At the DFT-PBEsol level, Ti2Co2GeSi (P-6) (+1.5% strain applied along the [0001] axis) shows an electronic DOS in a window of about ±0.4 eV centered on the Fermi energy of 0.743 states/eV per atom, an elastic strain energy of 1.590 meV atom⁻¹ and a uniaxial tensile stress (negative in compression) of 2.994 GPa.
According to rev-vdW-DF2, Mo2SeS3 (P3m1) ((0001) biaxial strain, ε_∥ = +1.6%, ε_⊥ = 0) has a ⟨d_NN⟩ of 2.445 angstrom, a shortest Mo–X distance (X in the first shell) of 2.420 angstrom and a longest Mo bond length in the first coordination shell of 2.538 angstrom.
According to PET-OMat-S+D3(BJ) (machine-learned potential), AlB2P2Sb (P3m1) (remark: without LO-TO splitting) has a highest-frequency Γ mode without LO–TO splitting of 722 cm⁻¹.
According to SevenNet-0 (machine-learned potential), AuCl (Fm-3m) has an average volume per atom of 22.5 A^3/atom.
At the DFT-HSE06 level, titanium orthosilicate (P2) (+1.6% strain applied along the [010] axis) shows a computed minimum direct energy gap of 5.731 eV.
At the DFT-PBE level, WMoGeSi3 (Cm) shows an electronic DOS in a window of about ±0.2 eV centered on the Fermi energy of 0.113 states/eV per atom.
At the vdW-DF-cx level, HfZrSiO6 (P3m1) (remark: doubtful: it includes the strain energy of another functional's geometry) shows an E_form of -3.02 eV per atom.
According to PBE+D3(BJ), In2SbBi (P4mm) has an E_form of 0.00 eV per atom.
According to SevenNet-0 (machine-learned potential), a 2D slab of Ge2AsP (isotropic in-plane strain of +3%) has an elastic strain energy of 8.569 meV atom⁻¹ and a mean normal membrane stress (tension positive) of 1.311 N/m.
According to rev-vdW-DF2, WSnS3Se (P3m1) has an electronic DOS in a window of about ±0.2 eV centered on the Fermi energy of 0.231 states/eV per atom.
According to GFN1-xTB (tight binding), InGa5As6 (P3m1) (-3% strain applied along the [0001] axis) has an average volume per atom of 23.9 A^3/atom.
According to DFT-PBEsol, a 2D slab of germanium monoselenide (isotropic in-plane strain of +0.8%) has a computed band gap of 0.95 eV.
According to SevenNet-0 (machine-learned potential), tantalum mononitride (P-62m) ((0001) biaxial strain, ε = -2%) has an elastic strain energy of 11.61 meV atom⁻¹ and an average in-plane stress (σ_xx + σ_yy)/2 (tensile > 0) of -7.952 GPa.
At the DFT-PBEsol level, HgZnSiSe2S2 (P-4) ((110) biaxial strain, ε = +1.5%) shows an electron band mass of 0.18 m0.
At the TPSS level, Ti4InAlP2 (P-6m2) shows an electronic DOS in a window of about ±0.2 eV centered on the Fermi energy of 0.442 states/eV per atom.
According to DFT-r2SCAN, ZnSiN2 (R3m) has a harmonic average of the effective mass of holes over crystal directions of 0.636 m0.
At the RPBE level, tungsten diselenide (R3m) (at the lattice parameters of WS2) shows a computed minimum direct energy gap of 1.572 eV. In the lab, unstrained WSe2 (2H, P63/mmc) shows a smallest direct gap of 1.78 eV (single crystal, 117 K, A exciton series limit, n = 2 to 5, thickness above 200 nm, exciton absorption series).
At the DFT-PBE level, GaP (I-4m2) shows an E_form of 0.06 eV per atom. Experimentally, GaP (cubic, F-43m) has a formation enthalpy of -102 kJ/mol.
At the DFT-PBE level, KCoSe2 (C2/c) (remark: not the ground state; doubtful: it includes the strain energy of another functional's geometry) shows an E_form of -0.57 eV per atom.
At the DFT-PBEsol level, GeNi2O4 (I-42m) (remark: doubtful: it includes the strain energy of another functional's geometry) shows an E_form of -0.95 eV per atom.
According to DFT-PBEsol, InGa3Al2P2As4 (P1) (+2% strain applied along the [100] axis) has a longest As bond length in the first coordination shell of 2.610 angstrom and a mean ε_trans of -0.486 %.
At the DFT-PBEsol level, GaB3As4 (P3m1) shows a c33 of 295.2 GPa, a c44 of 70.80 GPa, a polycrystalline Poisson's ratio ν (Hill average) of 0.218, a calculated Vickers hardness (empirical relation) of 11.77 GPa, a polycrystalline P-wave velocity of 6.339 km/s and a S-wave velocity of the polycrystalline material of 3.808 km/s.
According to DFT (LDA), Sc2O2Se (I4/mmm) has an electron band mass of 3.34 m0.
According to PBE+D3(BJ), hafnia (P-3m1) has an incompressibility of 69 GPa. Measurements on HfO2 (PbCl2 type, Pnma) find a bulk modulus of 340 GPa.
According to PET-OMat-S (machine-learned potential), GdPtHgCd (F-43m) has an E_form of -0.56 eV per atom.
According to DFT-r2SCAN, In6PAs5 (P3m1) (-1.2% biaxial strain in the (0001) plane) has an average volume per atom of 27.5 A^3/atom.
According to PBE+D3(BJ), WSeTe (P63mc) (-1.5% biaxial strain in the (0001) plane) has an average volume per atom of 21.4 A^3/atom.
According to PET-MAD-S 1.6+D3(BJ) (machine-learned potential), Mo2Se3Te (P3m1) ((0001) biaxial strain, ε = +1.6%) has an average volume per atom of 22.3 A^3/atom.
According to HSE06@PBE, GaAl3O6 (R-3) (ordering with R-3 symmetry, 50% of pairs unlike) has a computed band gap of 6.37 eV. Measurements on GaAl3O6 (alloy, R-3c) find a band gap of 7.88 eV (film, XPS energy-loss onset).
At the DFT-PBE level, Sc4In3N7 (C2/m) (-2% strain applied along the [010] axis) shows a longest N bond length in the first coordination shell of 2.378 angstrom and a mean ε_trans of 0.610 %.
According to LDA (VWN), tungsten mononitride (P63mc) has an electronic DOS in a window of about ±0.2 eV centered on the Fermi energy of 0.683 states/eV per atom and an average v_F of 3.925 10⁵ m/s.
According to PET-OMat-S (machine-learned potential), VNCl (Cmmm) (under 2 GPa) has an average volume per atom of 13.5 A^3/atom.